Ta2VC2Si (I4mm)
functional: r2SCAN+SOC
volume: 13.2 Å³ per atom

TiSrO₃ (R3̄), +1.5% equibiaxial strain in (101̄0)
functional: GGA-PBEsol
volume: 13.2 Å³ per atom
experimental value: unstrained TiSrO3 (Pm-3m): volume = 11.85 Å³/atom (diffraction)